Computed values

1. CaZnF4 in P4/mmm: LDA theoretical bandgap energy 4.10 eV
2. HfSSe in P3m1, #156: optB86b-vdW theoretical widest band gap in the vicinity of the Fermi level 0.523 eV, theoretical E_LUMO − E_HOMO 0.523 eV
3. Mg2Cd2HgS5 (magnesium cadmium mercury sulfide) in R3m, #160, (11-20) surface, 4.1 Å thick: PBEsol electron affinity 3.78 eV
4. GeBiSbTe4 in Pm, #6: rev-vdW-DF2 (remark: doubtful: the gap is so narrow that the bands may be inverted) conduction-band effective mass 0.12 m_0
5. Li2Sb2SeS3 in P1, #1: PET-OMat-S (machine-learned potential) ΔEf -0.67 eV/atom
6. Pd-Ga compound PdGa5 in I4/mcm, #140, neutral vacant Pd site (VPd), 24-atom simulation cell, Pd-rich chemical potentials: PET-OMAD-S (machine-learned potential) formation energy E_f 1.94 eV
7. CsPbBr2Cl in P4/mmm, #123: LDA mean atomic volume 37.1 Å3/atom
8. CaGaGeH in P3m1, #156: LDA (remark: doubtful: it includes the strain energy of another functional's geometry) ΔEf -0.57 eV/atom
9. NiAs-type SnCu in P63/mmc, #194, Au replacing Cu (AuCu), x_Au = 6.25%: LDA lattice constant a 4.092 Å, c-axis length 4.973 Å, mean dopant-site bond length (CN = 8) 2.709 Å, ΔV_atom/V_atom 1.518 %
10. CSi3 in P3m1, (11-20) surface, 11.8 Å film: Tersoff (force field) γ_surf 0.76 J/m^2
11. FeB4 (iron tetraboride) in Pnnm, #58: PBEsol mean atomic volume 7.1 Å3/atom [experiment: volume = 7.28 Å³/atom (diffraction)]
12. Ba2AlAs (barium aluminum arsenide) in Amm2, #38: PBE mean atomic volume 34.3 Å3/atom
13. TlI in Cmcm, sheet, 3 layers: HSE06@PBE electron affinity 2.76 eV [experiment: TlI (Cmcm): electron affinity = 3 eV]
14. wurtzite cadmium telluride in P63mc, #186: AM05 (remark: doubtful: it includes the strain energy of another functional's geometry) ΔEf -0.41 eV/atom [experiment: CdTe (cubic, F-43m): formation enthalpy = -100.8 kJ/mol (298 K)]
15. K2La2Si3CO12 in Pm, #6: SevenNet-0 (machine-learned potential) max. Γ phonon freq. (computed cell) 1504 cm^-1
16. W4S3Se5 in P3m1, neutral Se-on-W antisite (site 3 of 4), 36-atom cell, from the pure elements: PBE+D3(BJ) formation energy E_f 4.94 eV